First-principles data

- Fe₂O₈V₃ (#36): r2SCAN+U volume 10.7 Å³/atom
- F₄MgTl₂ (#139): DFT (r2SCAN) volume 16.3 Å³/atom
- F₆FeNaSr (#19): DFT (r2SCAN) volume 14.3 Å³/atom; vs observed: volume = 14.51 Å³/atom (diffraction)
- F₅GaK₂ (#107): r2SCAN+rVV10 volume 16.6 Å³/atom
- MgSiO3 (Cc): DFT (r2SCAN) volume 13.6 Å³/atom; vs observed: MgSiO3 (Pbca): volume = 10.39 Å³/atom (diffraction)
- As₂GaK₂Li (#59): r2SCAN+rVV10 volume 26.3 Å³/atom; vs observed: As2GaK2Li (Cmce): volume = 24.63 Å³/atom (diffraction)
- AgF₆Mn (#2): DFT (PBE) volume 14.0 Å³/atom
- BiLaO₂Te (#156): r2SCAN+D4 volume 21.8 Å³/atom
- Pd₃Se₄Tl₂ (#69): DFT (r2SCAN) volume 24.7 Å³/atom
- HfO₈Zr₃ (#121): DFT (r2SCAN) volume 11.2 Å³/atom
- Cl₆CuFeK₂ (#12): r2SCAN+rVV10 volume 23.6 Å³/atom
- Al₃Gd (#221): DFT (r2SCAN) volume 19.3 Å³/atom
- Ge₂Rh₂Ru₃Ti₃ (#129): DFT (r2SCAN) volume 14.1 Å³/atom
- F₆KTi₂ (#129): DFT (r2SCAN) volume 14.9 Å³/atom
- Ti5CuSb2 (I4/mcm): DFT (PBE) volume 17.6 Å³/atom
- LiBN2H6 (P1): hybrid DFT (HSE06) volume 8.7 Å³/atom
- Ag₃Gd₂Mg₂Pd (#224): DFT (PBE) volume 21.5 Å³/atom
- Cl₆LiMoV (#149): r2SCAN+U+rVV10 volume 22.6 Å³/atom
- Br₆Mn₂V (#10): r2SCAN+rVV10 volume 25.3 Å³/atom
- NdP₂Ru₂ (#139): DFT (r2SCAN) volume 16.9 Å³/atom
- Cl₅Cs₃Ni (#12): r2SCAN+U volume 34.3 Å³/atom
- Ni₃Pt₂Th (#160): DFT (r2SCAN) volume 15.6 Å³/atom
- BaO₆PoRa₂ (#225): hybrid DFT (HSE06) volume 18.6 Å³/atom
- Al₈La₂Zn₉ (#166): DFT (r2SCAN) volume 17.2 Å³/atom